{"compound": "fcc Rh", "method": "DFT-PBEsol", "atomic volume [Å³/atom]": 13.6, "measured": "volume 13.75 Å³/atom (diffraction)"}
{"compound": "ZrVTe₈", "space_group": "P422", "method": "SevenNet-l3i5 (machine-learned potential)", "atomic volume [Å³/atom]": 32.1}
{"compound": "ordered NiGe₀.₂₅Si₀.₇₅", "space_group": "Pmm2", "method": "MACE-MPA-0 (machine-learned potential)", "remark": "doubtful: it relaxed to a cell whose proportions differ from the given one's by over 8%", "atomic volume [Å³/atom]": 12.0}
{"compound": "RbCuTiPN", "space_group": "Pmm2", "method": "MACE-MPA-0 (machine-learned potential)", "atomic volume [Å³/atom]": 20.8}